CsB6 in Pm-3m, #221 was studied in r2SCAN meta-GGA, where its formation energy equals 0.13 eV per atom.
AuSiP in R3m, #160 was studied in r2SCAN meta-GGA, where its density ρ equals 6.98 g/cm3, its energy above the lowest-energy combination of other phases equals -115 meV per atom and its energy of cohesion equals 4.06 eV per atom.
Within r2SCAN meta-GGA, a (211)-oriented BaLa2S4 surface in I-42d, #122 is found to have a specific surface energy of 0.69 J m⁻².
Within r2SCAN+rVV10, LiUO2(PO4)·4H2O in P4/n is found to have a bulk modulus of 35 GPa.
a (20-25)-oriented Pb4Hf3TeO13 surface in R3m, #160 was studied in r2SCAN meta-GGA, where its specific surface energy equals 1.03 J m⁻².
Pd3Tl2S2 in R-3m was studied in r2SCAN meta-GGA, where its magnetic moment per atom equals 0.00 μB/atom.
a (31-3)-oriented Rb3Hg4Bi2 surface in C2/m, #12 was studied in r2SCAN+rVV10, where its E_vac − EF equals 3.27 eV.
Within HSE06 hybrid DFT, SrSiN2 in P2_1/c, #14 is found to have a calculated band gap of 4.08 eV. As measured, it has a band gap of 4.2 eV (powder, diffuse reflectance).
a (101)-oriented Ti5AlSb2 surface in I4/mcm, #140 was studied in r2SCAN meta-GGA, where its E_vac − EF equals 3.86 eV.
Within r2SCAN meta-GGA, the (211) surface of tetragonal CaTiO3 in I4/mcm is found to have a specific surface energy of 1.24 J m⁻².
Within r2SCAN meta-GGA, Fe3Zn in Cmmm, #65 (remark: the magnetic order is undecided) is found to have a magnetic moment per atom of 0.00 μB/atom.
ZnAu2(CN)4 in C2/c, #15 was studied in r2SCAN+rVV10, where its bulk modulus equals 32 GPa. When ZnAu2(CN)4 (P6422) is measured, the bulk modulus is 16.7 GPa (give or take 1.6, at 298 K).